Computed values

* Pb2SnS2Se (space group I4/mmm), -0.75% biaxial strain in the (001) plane: DFT (PBEsol) lattice constant a 4.147 Å, lattice constant c 17.77 Å, density 7.347 g/cm³, mean distance to the nearest neighbour 2.909 Å, shortest distance from S to its first shell of neighbours 2.883 Å, longest distance from S to its first shell of neighbours 2.978 Å
* rhombohedral NaN3, under uniaxial strain of +3% in the [0001] direction: r2SCAN meta-GGA lattice constant a 3.548 Å, lattice constant c 15.73 Å, density 1.888 g/cm³, mean distance to the nearest neighbour 1.511 Å, shortest distance from Na to its first shell of neighbours 2.505 Å, longest distance from Na to its first shell of neighbours 2.505 Å; vs lab value: unstrained NaN3 (CsCl2I type, R-3m): a = 3.637, c = 15.209 Å; unstrained NaN3 (F5_1, trigonal, R-3m): density = 1.846 g/cm³
* lithium indium oxide LiInO2 (space group I41/amd, No. 141), ε_biax = +1% in the (001) plane: DFT (PBEsol) lattice constant a 4.383 Å, lattice constant c 9.131 Å, density 5.823 g/cm³, mean distance to the nearest neighbour 2.172 Å, shortest distance from In to its first shell of neighbours 2.165 Å, longest distance from In to its first shell of neighbours 2.194 Å; vs lab value: unstrained LiInO2 (tetragonal α-LiFeO2 structure, I41/amd): a = 4.3, c = 9.32 Å
* cubic BAs (space group F-43m, No. 216): DFT (PBEsol) lattice constant a 4.775 Å, density 5.232 g/cm³, mean distance to the nearest neighbour 2.067 Å, mean distance from B to its 4 nearest neighbours 2.067 Å; vs lab value: a = 4.777 Å, density = 5.22 g/cm³
* cubic TiC: DFT (PBEsol) lattice constant a 4.293 Å, density 5.026 g/cm³, mean distance to the nearest neighbour 2.147 Å, shortest distance from C to its first shell of neighbours 2.147 Å, longest distance from C to its first shell of neighbours 2.147 Å; vs lab value: a = 4.32 Å, density = 4.939 g/cm³ (NaCl type)
* rock-salt BaSe, at p = 6 GPa: DFT (PBEsol) lattice constant a 6.304 Å, density 5.735 g/cm³, mean distance to the nearest neighbour 3.152 Å, shortest distance from Se to its first shell of neighbours 3.152 Å, longest distance from Se to its first shell of neighbours 3.152 Å, change in volume -10.86 %; vs lab value: BaSe (B1, Fm-3m) at ambient pressure: density = 5.02 g/cm³; BaSe (cubic, Fm-3m) at ambient pressure: a = 6.633 Å
* potassium lithium telluride KLiTe (space group P4/nmm, No. 129), at p = 2 GPa: DFT (PBEsol) lattice constant a 4.653 Å, lattice constant c 7.408 Å, density 3.595 g/cm³, mean distance to the nearest neighbour 2.980 Å, shortest distance from K to its first shell of neighbours 3.408 Å, longest distance from K to its first shell of neighbours 3.437 Å; vs lab value: KLiTe (P4/nmm) at ambient pressure: a = 4.839, c = 7.717 Å (diffraction)
* AlB2N3 (space group I-4m2, No. 119), ε_biax = +0.8% in the (001) plane: DFT (PBEsol) lattice constant a 2.729 Å, lattice constant c 11.86 Å, density 3.407 g/cm³, mean distance to the nearest neighbour 1.652 Å, shortest distance from B to its first shell of neighbours 1.614 Å, longest distance from B to its first shell of neighbours 1.624 Å